{"formula": "ZnAl2Se4", "sg": "I-4", "xc": "DD-RSH-CAM with spin-orbit coupling", "calculated VBM–CBM gap [eV]": 3.77, "experimental value": "band gap 3.52 eV (at 13 K, by optical spectroscopy, on a single crystal)"}
{"formula": "NaMgSb", "sg": "P4/nmm", "xc": "r²SCAN+rVV10", "calculated VBM–CBM gap [eV]": 1.46}
{"formula": "marcasite-type FeSe2", "sg": "Pnnm", "xc": "hybrid DFT (HSE06)", "calculated VBM–CBM gap [eV]": 1.58, "experimental value": "band gap 0.9 eV"}
{"formula": "dimanganese boride (Mn2B)", "sg": "I4/mcm", "xc": "DFT (PBE)", "calculated VBM–CBM gap [eV]": 0.00, "experimental value": "Mn2B (phase not stated): band gap 0 eV (a metal, no gap)"}
{"formula": "Ta2CAs", "sg": "P63/mmc", "xc": "DFT (r2SCAN)", "calculated VBM–CBM gap [eV]": 0.00}
{"formula": "BaHo2PdO5", "sg": "P4/mbm", "xc": "hybrid DFT (HSE06)", "remark": "4f levels left out", "calculated VBM–CBM gap [eV]": 3.85}
{"formula": "K4ZnP2", "sg": "R-3m", "xc": "hybrid DFT (HSE06)", "calculated VBM–CBM gap [eV]": 1.63}
{"formula": "LaCuTe2", "sg": "P21/c", "xc": "hybrid DFT (HSE06)", "calculated VBM–CBM gap [eV]": 1.26}
{"formula": "Al2O2Te", "sg": "Cmmm", "xc": "hybrid DFT (HSE06)", "calculated VBM–CBM gap [eV]": 1.39}
{"formula": "La2SbP", "sg": "R-3m", "xc": "r²SCAN+rVV10", "calculated VBM–CBM gap [eV]": 0.00}
{"formula": "Ag2ZrBr6", "sg": "R-3", "xc": "hybrid DFT (HSE06)", "calculated VBM–CBM gap [eV]": 2.94}
{"formula": "W2O2Se5", "sg": "C2/c", "xc": "hybrid DFT (HSE06)", "calculated VBM–CBM gap [eV]": 1.76}
{"formula": "B4AsP3", "sg": "P3m1", "xc": "hybrid DFT (HSE06)", "calculated VBM–CBM gap [eV]": 1.86}
{"formula": "HgCdO2", "sg": "R-3m", "xc": "DD-r²SCANH with spin-orbit coupling", "calculated VBM–CBM gap [eV]": 2.52}
{"formula": "strontium hydroxychloride (Sr(OH)Cl)", "sg": "P63mc", "xc": "hybrid DFT (HSE06)", "calculated VBM–CBM gap [eV]": 6.59}
{"formula": "sulvanite-type Cu3TaS4", "sg": "P-43m", "xc": "hybrid DFT (HSE06)", "calculated VBM–CBM gap [eV]": 2.91, "experimental value": "band gap 2.83 eV (powder, optical spectroscopy)"}
{"formula": "ordered In0.5Al0.5I2", "sg": "I-4", "xc": "hybrid DFT (HSE06)", "calculated VBM–CBM gap [eV]": 3.68}
{"formula": "α-cesium bifluoride", "xc": "hybrid DFT (HSE06)", "calculated VBM–CBM gap [eV]": 8.67}
{"formula": "KHo(CO3)2", "sg": "C2/c", "xc": "hybrid DFT (HSE06)", "remark": "4f levels left out", "calculated VBM–CBM gap [eV]": 6.28}
{"formula": "LuSeF", "sg": "Pmmn", "xc": "hybrid DFT (HSE06)", "calculated VBM–CBM gap [eV]": 2.83}
{"formula": "Mn3Al5", "sg": "I4/mmm", "xc": "DFT (r2SCAN)", "calculated VBM–CBM gap [eV]": 0.00}
{"formula": "CdSO4", "sg": "P6222", "xc": "DFT (r2SCAN)", "calculated VBM–CBM gap [eV]": 4.21}
{"formula": "PbS2O6F2", "sg": "P-3", "xc": "hybrid DFT (HSE06)", "calculated VBM–CBM gap [eV]": 5.64}
{"formula": "Li2CuSn", "sg": "F-43m", "xc": "DFT (r2SCAN)", "calculated VBM–CBM gap [eV]": 0.00}
{"formula": "Ir3Te4Se2", "sg": "P-1", "xc": "DFT (r2SCAN)", "calculated VBM–CBM gap [eV]": 0.00}
{"formula": "NiAs-type magnesium polonide", "sg": "P63/mmc", "xc": "hybrid DFT (HSE06)", "calculated VBM–CBM gap [eV]": 0.92}
{"formula": "ReSeS", "sg": "F-43m", "xc": "hybrid DFT (HSE06)", "calculated VBM–CBM gap [eV]": 1.08, "experimental value": "ReSeS (alloy, P-1): optical gap 1.39 eV (exciton peak in optical absorption)"}
{"formula": "DyRuSi", "sg": "Pnma", "xc": "DFT (r2SCAN)", "remark": "4f levels left out", "calculated VBM–CBM gap [eV]": 0.00}
{"formula": "Sr2(CN2)Cl2", "sg": "C2/m", "xc": "hybrid DFT (HSE06)", "calculated VBM–CBM gap [eV]": 5.46}
{"formula": "CaWO4", "sg": "I41/a", "xc": "rev-vdW-DF2", "calculated VBM–CBM gap [eV]": 4.04}
{"formula": "Ca7Ag4Si4", "sg": "Immm", "xc": "DFT (r2SCAN)", "calculated VBM–CBM gap [eV]": 0.00}
{"formula": "BiTh2N2", "sg": "I4/mmm", "xc": "hybrid DFT (HSE06)", "calculated VBM–CBM gap [eV]": 0.00}